First-principles data

When GeSiO4 (space group No. 173) ((0001) biaxial strain, ε_∥ = -3%, ε_⊥ = 0) is calculated with rigid-ion Morse (force field) (remark: doubtful), the energy relative to the unstrained cell is 11.66 meV/atom and the mean in-plane stress, positive in tension is -2.240 GPa. When Ga3Al2Sb5 (space group Imm2) is calculated with PBE (remark: doubtful), the mean electron effective mass is 0.04 electron masses. When NaCuSe (space group No. 129) (+1% uniaxial strain parallel to [110]) is calculated with HSE06, the theoretical smallest direct gap is 1.252 eV. When V2W2Se7Te (space group P3m1) is calculated with PBE+D3(BJ), the density of states within about 0.4 eV of the Fermi level is 0.329 states/eV per atom, the spin polarisation near the Fermi level is -23.82 % and the largest spin moment on one atom is 0.865 μB. When SnCdO2 (space group No. 99) is calculated with PBE+D3(BJ) (remark: doubtful), the lattice constant c is 4.276 Å. When Sr2ZrTiO6 (space group No. 87) ((110) plane strained biaxially by +3%) is calculated with rigid-ion Morse (force field), the energy relative to the unstrained cell is 20.70 meV/atom and the mean in-plane stress, positive in tension is 7.926 GPa. We ran PET-MAD-S 1.6 (machine-learned potential) on Ta4GeC3 (space group No. 215) and found that its lowest optical phonon at the zone centre (negative if imaginary) is 96.75 cm⁻¹. When GaAs (space group No. 194) (4 GPa) is calculated with PBE, the density of states at the Fermi level is 0.385 states/eV per atom and the mean Fermi velocity is 8.812 10⁵ m/s. When LiIn3As2Se2 (space group No. 115) is calculated with PBEsol, the volume is 27 Å³ per atom. When HfSi2O6 (space group No. 21) is calculated with PET-OMat-S (machine-learned potential), the volume is 17 Å³ per atom. We ran PBE+D3(BJ) on K3HI2 (space group No. 123) (fixed Rb3HI2 cell) and found that its mean distance to the nearest neighbour is 3.088 Å and its mean distance from the K site to its first shell of neighbours is 3.305 Å. When HfTi2VO8 (space group No. 65) is calculated with SCAN, the theoretical band gap is 0.0 eV. When Co2Pd2SiGe (space group No. 156) (-1.5% uniaxial strain parallel to [0001]) is calculated with PET-OMat-S (machine-learned potential) (remark: doubtful: it relaxed to a cell whose proportions differ from the given one's by over 8%), the energy relative to the unstrained cell is 0.315 meV/atom and the uniaxial stress, positive in tension is -0.423 GPa. We ran LDA+SOC on half-Heusler TaFeSb (+3% uniaxial strain parallel to [110]) and found that its theoretical smallest direct gap is 1.344 eV. When Ti4Co5Ni (space group No. 123) ((110) plane strained biaxially by +1%) is calculated with AM05, the net magnetic moment is 0.0 μB per atom. We ran WC on MoP (space group No. 194) (relaxed from P63/mmc) and found that its formation energy is -0.7 eV per atom. When Co5Zn8 (space group No. 217) is calculated with PET-OMat-S (machine-learned potential), the volume is 13 Å³ per atom. We ran PBE0@PBE on MgZn2O3 (space group No. 12) (+1.6% uniaxial strain parallel to [100]) and found that its theoretical band gap is 4.2 eV. When MgZn2O3 (alloy, P63mc) is measured, the band gap is 3.99 eV (film, optical transmission). When Cd7SSe2Te4 (space group Cm) is calculated with Stillinger-Weber (force field), the bulk modulus is 48 GPa. We ran r²SCAN+D4 on BiSbSTe2 (space group No. 160) ((0001) biaxial strain, ε_∥ = +2%, ε_⊥ = 0) and found that its hole mass (harmonic mean over directions) is 0.668 m_e, its energy relative to the unstrained cell is 7.345 meV/atom and its mean in-plane stress, positive in tension is 1.875 GPa. We ran rev-vdW-DF2 on TaPtSe4 (space group No. 10) and found that its formation energy is -0.5 eV per atom. We ran PBE on PbZrO3 (space group No. 38) and found that its lattice constant a is 4.165 Å, its lattice constant b is 5.926 Å, its lattice constant c is 6.080 Å, its density is 7.666 g/cm³, its mean distance to the nearest neighbour is 2.113 Å and its shortest distance from Pb to another atom is 2.381 Å. In the lab, it shows a = 4.134, b = 5.89, c = 5.897 Å (diffraction, on the paper's own axes). In the lab, PbZrO3 (Pbam) shows a density of 8.3 g/cm³. When corundum-type In2O3 (space group No. 167) ((0001) plane strained biaxially by -2%) is calculated with HSE06@PBE, the theoretical band gap is 2.8 eV. In the lab, unstrained In2O3 (rhombohedral (corundum-type), from the matched diffraction card and hexagonal indexing, R-3c) shows an optical gap of 3.08 eV (powder, UV-visible absorption). When Tl3AsS3 (space group R3m) is calculated with LDA, the theoretical band gap is 0.7 eV.